DFT results

cubic Zn2Ge [Fm-3m, no. 225]
functional: DFT (LDA)
volume per atom: 17.0 A^3/atom

triclinic ZnGa2STe2Se [P1, no. 1]
functional: DFT (r2SCAN)
volume per atom: 26.8 A^3/atom

monoclinic In4SnO8 [C2/m, no. 12]
functional: DFT-PBEsol
volume per atom: 14.3 A^3/atom

RbKAuSb [P21/m]
functional: DFT (r2SCAN)
volume per atom: 35.8 A^3/atom

B19 MoIr [Pmma], +2% biaxial strain in the (001) plane
functional: DFT-PBEsol
volume per atom: 14.9 A^3/atom
measured: unstrained MoIr (Pmma): volume 14.64 Å³/atom (diffraction)

tetragonal CaLiIn5 [P4/mmm, no. 123]
functional: DFT (r2SCAN)
volume per atom: 24.6 A^3/atom

tetragonal Sc6In4AlGa [I4/mmm, no. 139]
functional: vdW-DF-cx
volume per atom: 20.6 A^3/atom

cubic Sr2AuSb [Fm-3m, no. 225]
functional: DFT-PBEsol
volume per atom: 29.2 A^3/atom